How well do first-principles methods describe C4H5N2SCl (Cmcm)?

Volume: calculated: r2SCAN+rVV10 12.6 Å³/atom | expt.: 13.02 Å³/atom (295 K, diffraction)